formula; space group; system; measured; functional; remark; result
ThTe; I41md; -; ThTe (CsCl type, Pm-3m): density 10.65 g/cm³ (X-ray density); r2SCAN; -; "D_calc 9.27 g/cm³; cohesive energy (E_coh) 5.31 eV per atom; DOS at EF 0.273 per eV per atom"
Nb3FeN3; Pmma, no. 51; -; -; r2SCAN; -; "largest local moment 3.30 μB; saturation magnetisation μ_0M_s 0.00 T; Fermi-level spin polarization magnitude 0.0 %; lowest energy among non-FM spin configurations, referenced to FM -97 meV per magnetic atom"
NpLa4S5; I4/m, no. 87; -; -; r2SCAN; -; formation energy per atom -2.35 eV per atom
TiYSbO6; P312, no. 149; -; -; a calculation of effective masses (r2SCAN on HSE06's structure, without spin-orbit coupling); -; splitting between the spin-up and spin-down valence band maxima 0.00 eV
AgPrAs2; Pnma, no. 62; -; -; PBEsol, Reuss's bound at 300 K; -; BR (300 K, PBEsol) 80 GPa
WTe2; P63/mmc, no. 194; -; -; HSE06+D3; -; cell volume per atom 23.0 Å3/atom
ordered Sn0.5Si0.5; P63mc, no. 186; -; -; HSE06+D3; -; cell volume per atom 26.1 Å3/atom
BiPdBa; P63/mmc, no. 194; -; -; r2SCAN; -; electron-phonon resistivity at 300 K 46.8 uOhm cm
KTaMoO6; Cmm2; -; -; LDA; -; formation energy per atom -2.65 eV per atom
AlGaPt; F-43m, no. 216; wavelength: 633, thickness: 10; -; PBEsol; -; "lowest plasma energy ħω_p over all polarisations 8.17 eV; intermediate principal plasma energy normalized to the largest 1; reflectivity at 633 nm 86 %; LSPR quality factor −ε′/ε″ (λ = 633 nm) 3.21; perceptual lightness L* 91; CIE a* -9"
HgIBr; Pmmn; -; -; r2SCAN+rVV10; -; cell volume per atom 36.2 Å3/atom
Mg2Ca; Fd-3m, no. 227; -; -; r2SCAN, from the optical spectrum; -; plasma frequency ωp of the free electrons 5.26 eV
WVKO6; Cc, no. 9; -; -; PBEsol; -; computed energy gap 2.45 eV
BaAuI3; Cm; -; -; r2SCAN; -; net magnetic moment μ 0.00 Bohr magnetons per atom
Mg11Sr4Li5P4; P4/nmm, no. 129; -; -; r2SCAN, from the optical spectrum; -; plasma frequency ωp of the free electrons 4.04 eV
Tl2Li; I4/mmm, no. 139; -; -; r2SCAN; -; cell volume per atom 24.2 Å3/atom
Ba2KSi2Cl; Cmmm, no. 65; -; -; PBEsol; -; "D_calc 3.50 g/cm³; DOS at EF 0.24 per eV per atom"
EuBN; Cmcm, no. 63; -; -; r2SCAN; -; "D_calc 7.38 g/cm³; E_hull (compound itself excluded from the hull) 18 meV atom⁻¹; cohesive energy (E_coh) 5.47 eV per atom; DOS at EF 0.56 per eV per atom"
Al2Se3; Cc, no. 9; -; formation enthalpy -566.9 kJ/mol, or -1.175 eV/atom (monoclinic, 298.15 K); HSE06; -; formation energy per atom -0.99 eV per atom
L21 Zn2AuCu; -; -; -; r2SCAN; -; formation energy per atom -0.16 eV per atom
HgK4P2; R-3m, no. 166; -; -; r2SCAN+rVV10 with independent particles and r2SCAN+rVV10's gap, where absorption reaches 1 per μm; by direct transitions alone, 0.63 eV above the indirect gap; photon energy at which the absorption coefficient reaches 1 μm⁻¹ 1.91 eV
Cs2TeSeS; Pnma; -; -; r2SCAN+rVV10; -; net magnetic moment μ 0.00 Bohr magnetons per atom
GaInO3; Ibca, no. 73; -; GaInO3 (P63/mmc): volume 11.42 Å³/atom (diffraction); r2SCAN; -; cell volume per atom 11.5 Å3/atom
AlCuTi6; Pm-3, no. 200; -; -; r2SCAN; -; "largest local moment 0.07 μB; saturation magnetisation μ_0M_s 0.06 T; Fermi-level spin polarization magnitude 17 %; lowest energy among non-FM spin configurations, referenced to FM 2 meV per magnetic atom"
CdBa2; I4/mmm, no. 139; wavelength: 633, thickness: 10; -; r2SCAN; -; "lowest plasma energy ħω_p over all polarisations 3.09 eV; intermediate principal plasma energy normalized to the largest 1; reflectivity at 633 nm 60 %; LSPR quality factor −ε′/ε″ (λ = 633 nm) 0.83; perceptual lightness L* 77; CIE a* 4"
Nb2Ta2KO6; P4/mmm, no. 123; -; -; r2SCAN; -; "solar-weighted absorptance of a planar surface 62 %; visible light transmission (VLT) at 200 nm film thickness 0.0 %"
SnYRbF6; P21/m, no. 11; -; -; TASK; -; computed smallest vertical gap minus fundamental gap at the TASK level 0.10 eV
CrSCl; Pmmn, no. 59; -; -; r2SCAN+rVV10; -; electron effective mass 0.57 m₀
Pb2C; P42/mnm; -; -; rev-vdW-DF2; -; computed energy gap 0.00 eV
Rb2SeCl4; P4/mmm; -; -; r2SCAN; -; r2SCAN high-frequency relative permittivity 2.84
RuBaP; P4/nmm, no. 129; -; -; r2SCAN+rVV10; -; formation energy per atom -0.97 eV per atom
SnRb2O2; P212121, no. 19; -; -; an independent-particle absorption spectrum (r2SCAN+rVV10, shifted to HSE06's gap); -; "birefringence (λ = 589 nm) 0.107; refractive index at 589 nm 2.02; computed offset of the absorption edge above Eg 0.00 eV"